First-principles data

## KLaHf₂Se₆ (space group P4/mmm, #123)
PBE results
V/N: 28.1 Å³/atom

## Hg₂SSe (space group P-4m2, #115), (001)-plane biaxial strain: +0.5%
PBE results
V/N: 29.0 Å³/atom

## FeSi-type CrSi, uniaxially strained by +0.5% along [111]
CHGNet 0.3.0 (machine-learned potential) results
V/N: 12.1 Å³/atom
expt.: unstrained CrSi (P213): volume 12.33 Å³/atom (diffraction)

## hexagonal Na₃Sb (space group P6₃/mmc, #194), (0001)-plane biaxial strain: +0.8%
PBEsol results
V/N: 29.3 Å³/atom
expt.: unstrained Na3Sb (P63/mmc): volume 29.48 Å³/atom (diffraction)

## TaNbO₅ (space group Pm, #6), (010)-plane biaxial strain: +1%
PBE results
V/N: 14.3 Å³/atom

## HfZr₂O₆ (space group Immm, #71), at p = 7.5 GPa
LDA results
V/N: 10.3 Å³/atom

## Mn₂ZnO₄ (space group I4₁/a, #88)
MACE-MPA-0 (machine-learned potential) results
remark: not the ground state
V/N: 11.4 Å³/atom
expt.: Mn2ZnO4 (I41/amd): volume 10.80 Å³/atom (diffraction)

## Zr₂MoWSi₈ (space group C222, #21)
PBE results
V/N: 15.1 Å³/atom

## WZ InAs
LDA results
V/N: 27.5 Å³/atom
expt.: InAs (F-43m): volume 27.79 Å³/atom (diffraction)

## Pt₂Ni₂GeSi₃ (space group Pm, #6), (001)-plane biaxial strain: -1.6%
PET-OMat-S (machine-learned potential) results
V/N: 13.9 Å³/atom

## LiAgSe (space group P2₁, #4), (001)-plane biaxial strain: +0.5%
PET-OMat-S+D3(BJ) (machine-learned potential) results
remark: doubtful
V/N: 17.8 Å³/atom

## Sn₂SSe₃ (space group P3m1, #156), (0001)-plane biaxial strain: -0.75%
PET-OMat-S+D3(BJ) (machine-learned potential) results
V/N: 24.7 Å³/atom

## Ba₂MnFeO₆ (space group P4/mmm, #123)
PBEsol results
V/N: 12.0 Å³/atom

## W₃ReS₈ (space group P-6m2, #187)
PBE+D3(BJ) results
V/N: 17.3 Å³/atom

## La₂IrIn₈ (space group P4/mmm, #123), (001)-plane biaxial strain: +3.6%
r2SCAN results
V/N: 26.4 Å³/atom
expt.: unstrained La2IrIn8 (P4/mmm): volume 24.79 Å³/atom (293 K, diffraction)

## HfZrMoN₃ (space group P3m1, #156), (0001)-plane biaxial strain: +2.4%
MACE-MPA-0 (machine-learned potential) results
V/N: 11.7 Å³/atom

## vacancy-ordered double perovskite Rb₂PtI₆, (001)-plane biaxial strain: -1.5%
PET-MAD-S 1.6+D3(BJ) (machine-learned potential) results
V/N: 38.0 Å³/atom
expt.: unstrained Rb2PtI6 (Fm-3m): volume 39.20 Å³/atom (diffraction)

## SnO2 (space group P6222)
PET-OMat-S (machine-learned potential) results
V/N: 23.1 Å³/atom
expt.: SnO2 (P42/mnm): volume 11.91 Å³/atom (diffraction)

## LiZr₂S₄ (space group C2/m, #12), (100)-plane biaxial strain: -3.6%
PET-OMat-S (machine-learned potential) results
V/N: 19.5 Å³/atom

## CaMgCd₂Cl₈ (space group P2/m, #10)
MACE-MPA-0+D3(BJ) (machine-learned potential) results
V/N: 24.3 Å³/atom

## WMo₄As₄P (space group Cm, #8), (001)-plane biaxial strain: +1.6%
PET-MAD-S 1.6 (machine-learned potential) results
V/N: 16.2 Å³/atom

## Y2ZnO4 (space group R3m)
PBE results
V/N: 14.8 Å³/atom

## HfTaSnS₆ (space group P3m1, #156), at p = 2 GPa
PBE+D3(BJ) results
V/N: 19.8 Å³/atom

## NaBiSe₂ (space group R-3m, #166)
SevenNet-l3i5+D3(BJ) (machine-learned potential) results
V/N: 25.9 Å³/atom